First-principles data

[PBE0@PBE] hexagonal InGaO3 [P63/mmc], -1.5% uniaxial strain along [0001]: computed direct band gap = 4.150 eV [experimental value: unstrained InGaO3 (β-Ga2O3 type, C2/m): band gap = 3.3 eV (approximate)]
[DFT-LDA] Al₂Ag₂SeS₃ [C2, #5], -3% isotropic strain within the (001) plane (remark: doubtful: it includes the strain energy of another functional's geometry): energy relative to the unstrained structure = 6.712 meV atom⁻¹
[SevenNet-0 (machine-learned potential)] Sn₃SiO₈ [R3̄, #148]: bulk elastic modulus = 216 GPa
[DFT (PBEsol)] Ba₈As₄OH₂ [I4/mmm, #139]: Debye temperature from elastic constants = 209.2 K
[DFT (PBE)] LaLuO₃ (lanthanum lutetium oxide) [P3m1, #156]: static ε_r = 24 [experimental value: LaLuO3 (perovskite, Pnma): static permittivity = 22 (single crystal)]
[DFT (PBE)] tausonite (STO), external pressure of 16 GPa: lattice parameter along the a axis = 3.838 angstrom, density ρ = 5.388 g/cm^3, average nearest-neighbor distance = 2.078 angstrom, shortest bond length from O to its first coordination sphere = 1.919 angstrom, maximum first-shell O–neighbour separation r_max = 1.919 angstrom, volume strain ε_V = -7.634 % [experimental value: SrTiO3 (Pm-3m) at ambient pressure: density = 5.13 g/cm³ (specific gravity); SrTiO3 (cubic perovskite, Pm-3m) at ambient pressure: a = 3.9 Å (ceramic, 298 K, powder XRD)]
[DFT (PBEsol)] HfC (hafnium carbide) [P6₃/mmc, #194], initialized in the NiAs-type phase: density ρ = 12.25 g/cm^3, average nearest-neighbor distance = 2.349 angstrom, lattice parameter along the a axis = 3.231 angstrom, lattice parameter c = 5.714 angstrom, closest interatomic contact involving hafnium = 2.349 angstrom [experimental value: HfC (Fm-3m): density = 12.7 g/cm³ (ceramic, 298 K)]
[AM05] cobalt nickel oxide CoNiO₂ [P2/m, #10], +2.4% (100) biaxial strain, out-of-plane dimension fixed (remark: doubtful): DOS near E_F (about ±0.4 eV) = 1.088 states/eV per atom
[DFT (PBE)] lanthanum scandium aluminum nitride LaSc₂AlN₄ [P2/m, #10]: bulk elastic modulus = 159 GPa
[DFT-LDA] C15 CaNi2 [Fd-3m], +2.4% biaxial strain in the (001) plane, other dimensions held: DOS near E_F (about ±0.2 eV) = 0.958 states/eV per atom, energy relative to the unstrained structure = 12.83 meV atom⁻¹, mean in-plane normal stress in the tension-positive convention = 5.681 GPa
[PET-OMAD-S (machine-learned potential)] barium calcium copper oxide BaCaCu₂O₄ [Amm2, #38], external pressure of 2 GPa: cell volume per atom = 14 Å3/atom
[DFT (PBE)] Zn₆CN₂Te [Pmn2₁, #31]: ΔH_f = 0.3 eV per atom
[DFT (PBEsol)] hafnium niobium silicide HfNb₃Si₄ [Pmmm, #47], external pressure of 12 GPa: maximum first-shell Si–neighbour separation r_max = 2.939 angstrom, volume strain ε_V = -6.301 %
[DFT-LDA] PbGeO₃ (lead metagermanate) [Cm, #8]: cell volume per atom = 14 Å3/atom [experimental value: PbGeO3 (R-3): volume = 17.08 Å³/atom (293 K, diffraction)]
[DFT (PBEsol)] MnFePd₃Ni₃ intermetallic [P4̄m2, #115], -1% isotropic strain within the (001) plane: lattice strain perpendicular to the (001) planes = 1.135 %
[r2SCAN+D3(BJ)] WHfS2Se2 [Pm]: cell volume per atom = 21 Å3/atom